[r2SCAN] cubic nickel ditelluride (Pa-3, cubic): mean atomic volume = 22.6 Å3/atom [lab value: NiTe2 (P-3m1): volume = 22.94 Å³/atom (diffraction)]
[r2SCAN] tetragonal BaSi₃ (I4/mmm, tetragonal): mean atomic volume = 22.3 Å3/atom
[PBEsol] tetragonal AgSb₃Th₂ (P-4m2, tetragonal): mean atomic volume = 27.6 Å3/atom
[r2SCAN+rVV10] RbTlCl2 (P4/mmm): mean atomic volume = 33.4 Å3/atom
[r2SCAN] La2BeN2 (I4/mmm): mean atomic volume = 16.4 Å3/atom
[r2SCAN] orthorhombic GaLa₃N (Imma, orthorhombic): mean atomic volume = 26.0 Å3/atom
[r2SCAN] PtGeS (Pmn21): mean atomic volume = 17.6 Å3/atom
[r2SCAN] tetragonal H₂NbZr₂ (I4/mmm, tetragonal): mean atomic volume = 13.9 Å3/atom
[r2SCAN] rhombohedral LiO₆SbSr₃ (R-3c, rhombohedral): mean atomic volume = 14.1 Å3/atom
[r2SCAN] hexagonal Ca₂Cu₂I (P-6m2, hexagonal): mean atomic volume = 25.8 Å3/atom
[r2SCAN] trigonal Sn₂Te (P-3m1, trigonal), no spin: mean atomic volume = 30.0 Å3/atom
[r2SCAN+rVV10] rhombohedral Ba₄ClISb₂ (R-3m, rhombohedral): mean atomic volume = 42.0 Å3/atom
[r2SCAN] ZrPCl (Pmmn): mean atomic volume = 24.9 Å3/atom
[r2SCAN+rVV10] 2H-TaTe2 (P63/mmc): mean atomic volume = 27.6 Å3/atom [lab value: TaTe2 (C2/m): volume = 26.32 Å³/atom (diffraction)]
[r2SCAN] orthorhombic AlGaLi (Cmmm, orthorhombic): mean atomic volume = 15.7 Å3/atom
[r2SCAN] cubic AgCdLi₂ (Fm-3m, cubic): mean atomic volume = 16.5 Å3/atom
[r2SCAN] orthorhombic B₄MgMo (Cmmm, orthorhombic): mean atomic volume = 9.7 Å3/atom
[r2SCAN] trigonal NbO₄Tl₃ (P-3, trigonal): mean atomic volume = 24.5 Å3/atom
[r2SCAN+D4] triclinic AuCl₆Y (P1, triclinic), no spin: mean atomic volume = 26.1 Å3/atom
[r2SCAN] orthorhombic PtSSi (Pbca, orthorhombic): mean atomic volume = 16.6 Å3/atom
[r2SCAN+rVV10] rhombohedral Au₄Rb₃ (R-3m, rhombohedral): mean atomic volume = 29.7 Å3/atom
[r2SCAN] hexagonal Ge₃La₂Zn₆ (P-62m, hexagonal): mean atomic volume = 19.2 Å3/atom [lab value: volume = 19.41 Å³/atom (diffraction)]
[r2SCAN] orthorhombic Os₃Re₄Zr₂ (Immm, orthorhombic): mean atomic volume = 15.9 Å3/atom
[HSE06] Th2AsON (P3m1): mean atomic volume = 19.7 Å3/atom